DFT results

Formula, Symmetry, Case, Functional, Remark, Result, experiment
GaV₃O₉, #15, -, hybrid DFT (HSE06), -, calculated smallest valence-to-conduction band separation at the same k-point 3.99 eV; calculated fundamental gap including spin–orbit effects 3.95 eV, -
Zr2Fe3Al, P63/mmc, -, DFT (r2SCAN), -, calculated bandgap 0.00 eV, -
TiTaN, P3m1, -, "r2SCAN+DMFT at 600 K, paramagnetic", -, DMFT mass enhancement 1/Z 1.07; instantaneous on-site magnetic moment m_inst (DMFT) 1.468 Bohr magnetons; charge gap of the paramagnetic DMFT solution 0.0 eV, -
Ti3Zn3C, Fd-3m, -, DFT (r2SCAN), -, maximum atomic magnetic moment μ_max 0.20 Bohr magnetons; Js 0.12 T; abs(P(EF)) 23 %; ferromagnetic stabilization energy relative to the lowest competing magnetic order 4 meV per magnetic atom, -
CaGeTe₂, #6, -, r2SCAN+rVV10, the crystal is unstable, energy of decomposition releasing solid tellurium -0.05 eV per Te atom, -
MnV₂O₅, #63, -, r2SCAN+U, -, E_f -2.38 eV atom⁻¹, -
Ni₆O₇, #2, -, DFT (r2SCAN), -, shear modulus 89 GPa; E 229 GPa, -
CaGa₆, #123, -, DFT (r2SCAN), -, average volume per atom 19.9 Å3/atom, -
Rb3AuPb4, Pmmn, -, r2SCAN+rVV10, -, calculated bandgap 0.47 eV, -
Ni₅Ge, #67, -, DFT (r2SCAN), -, maximum atomic magnetic moment μ_max 0.62 Bohr magnetons; Js 0.00 T; abs(P(EF)) 0.00 %; ferromagnetic stabilization energy relative to the lowest competing magnetic order -4 meV per magnetic atom, -
Sm₄InS₂, #63, (130) facet, r2SCAN+rVV10, -, surface formation energy 1.00 J/m^2, -
Ba3GdRu2O9, P63/mmc, -, DFT (r2SCAN), -, magnetic moment per atom 0.00 Bohr magnetons per atom, -
B2 iron rhodium, #221, -, "r2SCAN, at 300 K with vibrations", -, "mean atomic volume at room temperature (r²SCAN, lattice vibrations included) 13.52 Å3/atom", volume = 13.41 Å³/atom (diffraction)
K3SiTe3, C2/m, (010) surface, DFT (r2SCAN), may be polar, surface formation energy 0.41 J/m^2, -
Bi₂Al₄O₉, #55, -, hybrid DFT (HSE06), -, calculated bandgap 4.10 eV, -
CdMnTe₂, #160, -, r2SCANh, -, maximum atomic magnetic moment μ_max 4.49 Bohr magnetons; Js 0.00 T; ferromagnetic stabilization energy relative to the lowest competing magnetic order -31 meV per magnetic atom, -
Mn5Al, P-3m1, -, DFT (r2SCAN), -, maximum atomic magnetic moment μ_max 3.75 Bohr magnetons; Js 0.48 T; abs(P(EF)) 8 %; ferromagnetic stabilization energy relative to the lowest competing magnetic order -173 meV per magnetic atom, -
Sm₃Co₂Ge₃, #63, -, DFT-PBEsol, -, E_f -0.71 eV atom⁻¹, -
YMg₃Pd, #11, -, DFT (r2SCAN), -, E_f -0.40 eV atom⁻¹, -
CaPtSi₃, #107, -, DFT (r2SCAN), -, E_f -0.68 eV atom⁻¹, -
SmHI2, P63/mmc, -, rev-vdW-DF2, 4f moments left out, magnetic moment per atom 0.00 Bohr magnetons per atom, -
V₅Ge, #131, -, r2SCAN+rVV10, -, calculated density 6.86 g/cm³; decomposition energy (negative if stable) -10 meV per atom; cohesive energy 5.07 eV atom⁻¹; density of states at the Fermi energy 1.12 per eV per atom, -
ε-tantalum nitride, #189, -, the RPA on formation and cohesion (on r2SCAN's orbitals), -, atomisation energy per atom within the random phase approximation (RPA) 7.67 eV atom⁻¹; energy of formation from the elements within the RPA -1.253 eV atom⁻¹, "cohesive energy = 7.8 eV per atom (hexagonal, atomization enthalpy at 298 K, thermochemical cycle); TaN (hexagonal): formation enthalpy = -251 kJ/mol (298 K)"
MnCoAs, #62, (210) facet, DFT (r2SCAN), -, surface formation energy 1.14 J/m^2, -
CrB-type nickel monoboride, -, "(110) facet, non-spin-polarized", DFT (r2SCAN), -, work function Φ 4.81 eV, -
Ce₂Ru₂In, #65, -, the RPA on formation and cohesion (on r2SCAN's orbitals), from fcc In, energy of formation from the elements within the RPA -0.402 eV atom⁻¹, -
Sr₂P₂S₆, #14, -, hybrid DFT (HSE06), -, magnetic moment per atom 0.00 Bohr magnetons per atom, -
Ti₄SiC₂, #63, -, DFT (r2SCAN), -, logarithmic average phonon frequency ω_log in r2SCAN 34.4 meV; electron–phonon coupling constant times mean square phonon energy in r2SCAN 584 meV², -
Li₃CaCuN₂, #74, -, DFT (r2SCAN), -, magnetic moment per atom 0.00 Bohr magnetons per atom, -
ordered Mg₀.₅Cd₀.₅SnAs₂, #82, -, G₀W₀@r2SCAN (with r2SCAN's spin-orbit coupling added), -, "calculated lowest direct G₀W₀ quasiparticle gap including SOC 0.82 eV; calculated ΔEg (direct minus fundamental, SOC-corrected G0W0) 0.00 eV", -
KAg2Cl3, Immm, -, AFQMC on the volume (with the RPA's size correction), -, bulk modulus from auxiliary-field quantum Monte Carlo 23.7 GPa; AFQMC equilibrium volume 24.81 Å3/atom; relative AFQMC correction to the equilibrium volume 1.7 %, -
LuMn₅Al₇, #44, -, DFT (r2SCAN), -, shear modulus 73 GPa; E 172 GPa, -